Computed values

## wurtzite MgTe (P63mc)
GGA-PBE results
mean electronic relative permittivity: 5.488
long-wavelength refractive index (mean over directions): 2.343
birefringence (extraordinary less ordinary index): 0.026

## rock-salt PbTe, +1.5% uniaxial strain along [001]
GGA-PBE results
remark: doubtful
mean electronic relative permittivity: 25.87
long-wavelength refractive index (mean over directions): 5.086
experiment: unstrained PbTe (cubic, Fm-3m): electronic permittivity = 33; unstrained PbTe (rock salt, Fm-3m): refractive index = 5.7 (300 K)

## MgSnP2 (No. 122)
GGA-PBE results
remark: doubtful
mean electronic relative permittivity: 9.313
long-wavelength refractive index (mean over directions): 3.052

## BaCd2P2 (No. 164)
GGA-PBE results
remark: doubtful
mean electronic relative permittivity: 12.38
long-wavelength refractive index (mean over directions): 3.519

## HgZn3S4 (Pm), at 6 GPa
GGA-PBEsol results
remark: doubtful
mean electronic relative permittivity: 6.801
long-wavelength refractive index (mean over directions): 2.608

## β-Si3N4 (No. 176), started as P63/m
GGA-PBEsol results
mean electronic relative permittivity: 4.329
experiment: electronic permittivity = 4

## Cu2InAlO4 (No. 164)
GGA-PBEsol results
remark: doubtful
mean electronic relative permittivity: 5.553

## Na3SI (No. 221), started as Pm-3m
GGA-PBE results
mean electronic relative permittivity: 3.409
long-wavelength refractive index (mean over directions): 1.847
birefringence (extraordinary less ordinary index): 0.000

## rock-salt LiCl (No. 225)
r²SCAN results
mean electronic relative permittivity: 2.827
long-wavelength refractive index (mean over directions): 1.681
birefringence (extraordinary less ordinary index): 0.000
experiment: electronic permittivity = 2.79 (square of refractive index), refractive index = 1.662 (NaCl type, at 589 nm, 291 K)

## BiTeCl (No. 186), +0.8% biaxial strain in the (0001) plane
PBE+D3(BJ) results
remark: doubtful
mean electronic relative permittivity: 9.513
long-wavelength refractive index (mean over directions): 3.084

## cubic Cs2AgInCl6, at 2 GPa
GGA-PBE results
remark: doubtful
mean electronic relative permittivity: 3.824
long-wavelength refractive index (mean over directions): 1.956

## zinc-blende CdS (No. 216)
PBEsol+D3(BJ) results
remark: doubtful
mean electronic relative permittivity: 6.579
long-wavelength refractive index (mean over directions): 2.565
experiment: electronic permittivity = 5.27 (zincblende), refractive index = 2.5 (hawleyite, at 589 nm)

## antiperovskite Na3OCl, +1% biaxial strain in the (001) plane
GGA-PBE results
mean electronic relative permittivity: 2.880
long-wavelength refractive index (mean over directions): 1.697
birefringence (extraordinary less ordinary index): -0.003

## Ti2SnSiO8 (No. 47)
GGA-PBEsol results
remark: doubtful
mean electronic relative permittivity: 5.766
long-wavelength refractive index (mean over directions): 2.401

## wurtzite BeO (P63mc), +3.6% biaxial strain in the (0001) plane
GGA-PBEsol results
mean electronic relative permittivity: 3.142
experiment: unstrained BeO (P63mc): electronic permittivity = 2.95 (square of refractive index)

## hexagonal ZnSe
GGA-PBEsol results
remark: doubtful
mean electronic relative permittivity: 7.243
long-wavelength refractive index (mean over directions): 2.691
experiment: ZnSe (F-43m): refractive index = 2.4 (mean value); ZnSe (cubic, F-43m): electronic permittivity = 5.9

## Tl2InGaSe4 (I-42m), +3% uniaxial strain along [001]
GGA-PBE results
remark: doubtful
mean electronic relative permittivity: 8.960
long-wavelength refractive index (mean over directions): 2.993

## AgTlI2 (No. 140), +0.5% biaxial strain in the (001) plane
GGA-PBEsol results
remark: doubtful
mean electronic relative permittivity: 7.213
long-wavelength refractive index (mean over directions): 2.686

## BaCaTi2O6 (No. 38)
GGA-PBE results
mean electronic relative permittivity: 5.702
long-wavelength refractive index (mean over directions): 2.388

## AlN, -0.8% uniaxial strain along [11-20]
GGA-PBE results
mean electronic relative permittivity: 4.517
experiment: unstrained AlN (P63mc): electronic permittivity = 4.6

## Ba2AlTaO6 (P4/mmm)
GGA-PBEsol results
remark: doubtful
mean electronic relative permittivity: 4.984

## NaCl-type MgSe, +1.2% biaxial strain in the (111) plane
GGA-PBEsol results
mean electronic relative permittivity: 6.656
long-wavelength refractive index (mean over directions): 2.580
birefringence (extraordinary less ordinary index): -0.004
experiment: unstrained MgSe (rock salt, Fm-3m): refractive index = 2.44 (at 589 nm); unstrained MgSe (rock-salt, Fm-3m): electronic permittivity = 5.95

## In2AlP2As (No. 156)
GGA-PBE results
remark: doubtful
mean electronic relative permittivity: 11.15

## Ge5SnN8 (No. 6)
GGA-PBE results
remark: doubtful
mean electronic relative permittivity: 5.596

## NaBiF6 (No. 225)
GGA-PBEsol results
mean electronic relative permittivity: 1.897
long-wavelength refractive index (mean over directions): 1.377
birefringence (extraordinary less ordinary index): 0.000

## CuBr-IV, +0.75% biaxial strain in the (001) plane
PBE+D4 results
remark: doubtful: the cell may not be fully relaxed
mean electronic relative permittivity: 5.487
long-wavelength refractive index (mean over directions): 2.342
experiment: unstrained CuBr (F-43m): electronic permittivity = 4.4, refractive index = 2.12 (printed as n_e)

## LiCuIn2S4 (No. 82)
GGA-PBE results
remark: doubtful
mean electronic relative permittivity: 7.372
long-wavelength refractive index (mean over directions): 2.715

## Ba2ZrTiO6 (No. 225), at 5 GPa
GGA-PBE results
mean electronic relative permittivity: 5.611
long-wavelength refractive index (mean over directions): 2.369
birefringence (extraordinary less ordinary index): 0.000

## InGaS2 (No. 187)
PBE+D3(BJ) results
remark: doubtful
mean electronic relative permittivity: 6.812
long-wavelength refractive index (mean over directions): 2.610

## wurtzite ZnS, started as wurtzite
GGA-PBEsol results
mean electronic relative permittivity: 6.013
long-wavelength refractive index (mean over directions): 2.452
birefringence (extraordinary less ordinary index): 0.024
experiment: ZnS (F-43m): refractive index = 2.37 (at 589 nm); ZnS (phase not stated): electronic permittivity = 5.13 (square of refractive index); ZnS (wurtzite, P63mc): size of the birefringence = 0.004 (single crystal, at 1400 nm)

## YCu2GaO4 (No. 164)
GGA-PBEsol results
remark: doubtful
mean electronic relative permittivity: 5.702
long-wavelength refractive index (mean over directions): 2.388

## MgCdZnO3 (Imm2), -3% uniaxial strain along [100]
GGA-PBE results
remark: doubtful
mean electronic relative permittivity: 5.130
long-wavelength refractive index (mean over directions): 2.265